Simulation summary

Within LDA, ferric sulfide (R-3c, No. 167) is found to have a theoretical band gap of 0.00 eV. Within r²SCAN, lead(II) fluoride (Fm-3m, No. 225) (initially fluorite-type) (remark: doubtful: it includes the strain energy of another functional's geometry) is found to have an energy relative to the Pnma structure of -2.24 meV/atom. Pt6CoMn (P4/mmm, No. 123) (strained +4.5% in shear between [001] and [100]) was studied in PBEsol, where its net magnetic moment equals 0.90 μB/atom. An atomically thin sheet of NbTaS2Se2 (uniaxial strain εxx = -1%, x ∥ shortest lattice vector) was studied in PBEsol, where its theoretical band gap equals 0.00 eV. NiPdCo5 (Cm, No. 8) (biaxially strained by +2% in the (001) plane) was studied in MACE-MPA-0 (machine-learned potential), where its energy relative to the unstrained cell equals 7.862 meV/atom and its mean in-plane stress, positive in tension equals 5.057 GPa. Within r²SCAN, Cu2OSe (P3m1, No. 156) (remark: doubtful: it includes the strain energy of another functional's geometry) is found to have a formation energy of -0.21 eV/atom. Within PBEsol, Mo3Ti3Si5 (Cm, No. 8) (at a pressure of 3 GPa) is found to have a density of 5.731 g/cm³, a mean distance to the nearest neighbour of 2.408 Å, a shortest distance from Mo to its first shell of neighbours of 2.322 Å, a longest distance from Mo to its first shell of neighbours of 2.746 Å and a change in volume of -10.15 %. ordered Sc0.5Ga0.5N (R-3m, No. 166) was studied in optB88-vdW, where its formation energy equals -1.32 eV/atom. A sheet of HfTaTe4 was studied in LDA, where its theoretical band gap equals 0.00 eV. As measured, Cu3Sn (Pmmn) has a volume of 14.05 Å³/atom (diffraction). Within PBE, epsilon-Cu3Sn (Pmmn) is found to have a volume of 14.7 Å³/atom. Mn5Ga3Al2 (C2/m) (spins ferromagnetic) was studied in PBE, where its volume equals 13.3 Å³/atom. Within r²SCANh, InBAl2As4 (Pm, No. 6) is found to have a theoretical smallest direct gap of 1.328 eV. Within AM05, CoNi3Al4 (Im-3m) (+1% biaxial strain in the (001) plane) is found to have a net magnetic moment of 0.07 μB/atom. Ag2Au5 (R-3m, No. 166) (biaxially strained by +1.5% in the (0001) plane) was studied in EAM (force field), where its volume equals 17.1 Å³/atom. Within r²SCAN, LaScB2O6 (R-3) is found to have a volume of 11.8 Å³/atom. Al2Ga2SiO8 (C2/m, No. 12) was studied in MACE-MPA-0 (machine-learned potential), where its shear modulus (Hill average) equals 86.49 GPa, its Young's modulus (Hill average) equals 222.3 GPa, its Poisson's ratio (Hill average) equals 0.285, its longitudinal speed of sound in a polycrystal equals 8.209 km/s, its transverse speed of sound in a polycrystal equals 4.500 km/s and its elastic Debye temperature equals 683.2 K. Sn2TiZrTe8 (P2/m, No. 10) (biaxially strained by -0.8% in the (100) plane) was studied in LDA, where its volume equals 29.2 Å³/atom. AlNiRhRu (F-43m, No. 216) was studied in WC, where its density of states within about 0.2 eV of the Fermi level equals 1.333 states/eV per atom, its mean Fermi velocity equals 2.181 10⁵ m/s, its spin polarisation near the Fermi level equals -1.58 % and its largest spin moment on one atom equals 0.273 μB. In the lab, CaS (Fm-3m) shows a band gap of 4.4 eV. Within GW (G0W0@PBE), rock-salt calcium sulfide (Fm-3m, No. 225) is found to have a theoretical band gap of 4.20 eV. Cu3Pt (C2/m, No. 12) (biaxially strained by -0.75% in the (100) plane) was studied in r²SCAN, where its density of states within about 0.2 eV of the Fermi level equals 0.343 states/eV per atom, its mean Fermi velocity equals 7.086 10⁵ m/s, its energy relative to the unstrained cell equals 1.723 meV/atom and its mean in-plane stress, positive in tension equals -2.594 GPa. Sn8PtPd (C222, No. 21) (+1.5% [100] uniaxial strain) was studied in PET-MAD-S 1.6 (machine-learned potential), where its volume equals 24.3 Å³/atom. Within SevenNet-l3i5 (machine-learned potential), NiPdCoFe (Pmmm, No. 47) (-1.5% [010] uniaxial strain) is found to have an energy relative to the unstrained cell of 0.973 meV/atom and a uniaxial stress, positive in tension of -1.684 GPa. VZrHf2 (Imm2, No. 44) (biaxially strained by +0.5% in the (001) plane) was studied in PBE, where its density of states within about 0.2 eV of the Fermi level equals 1.391 states/eV per atom, its mean Fermi velocity equals 2.227 10⁵ m/s, its spin polarisation near the Fermi level equals -34.47 %, its largest spin moment on one atom equals 1.510 μB, its energy relative to the unstrained cell equals 0.268 meV/atom and its mean in-plane stress, positive in tension equals 0.386 GPa. Within r²SCAN, Si2CGe (P-4m2, No. 115) (+1% [110] uniaxial strain) is found to have a lattice constant a of 3.498 Å, a lattice constant c of 9.908 Å, a density of 3.858 g/cm³, a mean distance to the nearest neighbour of 2.112 Å, a shortest distance from Ge to its first shell of neighbours of 2.292 Å and a longest distance from Ge to its first shell of neighbours of 2.305 Å. Within PBEsol, ilmenite-type calcium stannate is found to have a mean electron effective mass of 0.37 m_e. Within rev-vdW-DF2, ordered Sn0.5Ge0.5O (P4/nmm, No. 129) ((001) in-plane biaxial strain of +1.5%, no out-of-plane cell relaxation) is found to have a mean distance to the nearest neighbour of 2.180 Å, a shortest distance from O to its first shell of neighbours of 2.127 Å and a longest distance from O to its first shell of neighbours of 2.234 Å. Within r²SCAN, sigma-AlTa2 (at a pressure of 2.5 GPa) is found to have a density of states within about 0.4 eV of the Fermi level of 0.564 states/eV per atom. Measurements on CrTe (P63/mmc) find a saturation moment per atom of 1.25 μB. NiAs-type chromium monotelluride (ferromagnetic) was studied in r²SCAN, where its net magnetic moment equals 1.97 μB/atom. In the lab, Al2O3 (hexagonal, R-3c) at ambient pressure shows a density of 4 g/cm³. Within PBEsol, Al2O3 (R3m) (at 7.5 GPa) is found to have a density of 3.839 g/cm³, a mean distance to the nearest neighbour of 1.847 Å and a shortest distance from Al to another atom of 1.726 Å. Experimentally, BiScO3 (C2) has a volume of 13.73 Å³/atom (diffraction). bismuth scandate (P3m1, No. 156) was studied in PBEsol, where its volume equals 13.1 Å³/atom. Ti3HfC2N2 (Pmm2, No. 25) (+3% [010] uniaxial strain, lateral dimensions fixed) was studied in PET-OMAD-S (machine-learned potential), where its energy relative to the unstrained cell equals 14.82 meV/atom and its uniaxial stress, positive in tension equals 14.65 GPa. Within r²SCAN+D3(BJ)-ATM, Ti2ZrHfO8 (Pmm2, No. 25) (strained +1.5% in shear between [001] and [010]) is found to have a mean electron effective mass of 0.79 m_e.